- cubic HfAuAl in F-43m: r2SCAN mean atomic volume 20.2 Å3/atom
- NbPtS4, free-standing 2D crystal, biaxially strained in plane by +1.2%: PET-OMat-S (machine-learned potential) strain-induced change in total energy 1.904 meV per atom, mean in-plane 2D stress (positive = tensile) 0.712 N/m
- monoclinic CdSn3O4 in Cm: LDA (remark: doubtful: it includes the strain energy of another functional's geometry) enthalpy of formation -1.35 eV atom⁻¹
- orthorhombic Hf3N2O3 in Cmcm, at 6 gigapascals: PBE mean atomic volume 13.6 Å3/atom
- CdHgCl4 in C2/m: r2SCAN+D3(BJ) (remark: without LO-TO splitting) top zone-centre optical mode 226 cm⁻¹
- rhombohedral manganese orthotellurate (Mn3TeO6) in R-3, biaxial ε∥ = -2.25%, (11-20) plane: LDA+U (remark: not the ground state) magnetization M 1.50 Bohr magnetons per atom
- tetragonal Ga2PAs in P-4m2, +1% biaxial strain in (100), no Poisson relaxation: PBEsol nearest-neighbor distance averaged over all atoms 2.408 Å, minimum first-shell coordination distance d_min of As 2.444 Å, longest As–neighbour distance in the first coordination sphere 2.452 Å
- ZnCd3O4 in P-43m, +1% biaxial strain in the (001) plane: r2SCAN+rVV10 strain-induced change in total energy 0.358 meV per atom, average of the two in-plane principal stresses (tension taken as positive) 0.384 GPa
- trigonal Co2AlPb2 in P-3m1: r2SCAN density of states N(E) averaged over approximately EF ± 0.2 eV 0.788 states/eV per atom
- cubic CuW2O6 in Fm-3m: PET-OMAD-S (machine-learned potential) B0 236 GPa
- tetragonal cuprous aluminum tetrachloride (CuAlCl4) in P-42c, +4.5% [001]/[110] shear strain: HSE06 calculated smallest direct gap 4.635 eV; vs experiment: unstrained CuAlCl4 (P-42c): optical gap = 4.3 eV (powder, diffuse reflectance edge)
- hexagonal iron selenide (FeSe) in P63/mmc, -0.75% [1-100] uniaxial strain: LDA magnetization M 0.78 Bohr magnetons per atom